Simulation summary

compound; space group; system; method; remark; top zone-centre optical mode [cm-1]; experimental value
BaBSe3; P1, No. 1; -; SevenNet-0 (machine-learned potential); without LO-TO splitting; 732; -
HfSnS3Te; P3m1, No. 156; -; rVV10; without LO-TO splitting; 302; -
CaHOF; R3m; +1.6% biaxial strain in the (0001) plane, other dimensions held; r2SCAN+D4; without LO-TO splitting; 3665; -
La3Y2LuSb3Bi3; Cm, No. 8; -; MACE-MPA-0 (machine-learned potential); without LO-TO splitting; 152; -
Pb5SnS4Se2; P-3m1; -1.2% biaxial strain in the (11-20) plane; DFT (PBEsol); without LO-TO splitting; 230; -
ordered CuAlSe0.5S1.5; C2, No. 5; -; DFT (PBEsol); without LO-TO splitting; 430; -
MgY2Cd; P4mm; -; PET-OMat-S (machine-learned potential); without LO-TO splitting; 181; -
nickel(II) tungstate; P2/c, No. 13; +3% isotropic strain within the (100) plane; SevenNet-l3i5 (machine-learned potential); "not the ground state; without LO-TO splitting"; 838; unstrained NiWO4 (wolframite, monoclinic P2/c): highest zone-centre phonon = 890 cm⁻¹ (powder, Raman spectroscopy)
Ca2PtO4; Pbam, No. 55; -; DFT (PBEsol); without LO-TO splitting; 591; -
ordered In0.75Al0.25P0.75Sb0.25; R3m, No. 160; [0001]–[11-20] shear strain: +3.38%; BEEF-vdW; without LO-TO splitting; 326; -
2H-Si0.5Ge0.5; -; -; WC; without LO-TO splitting; 407; Si0.5Ge0.5 (diamond-type random alloy, Fd-3m): highest zone-centre phonon = 490 cm⁻¹ (film, 300 K, Raman scattering)
ScLiSe2; R3m, No. 160; -; r2SCAN meta-GGA; without LO-TO splitting; 420; -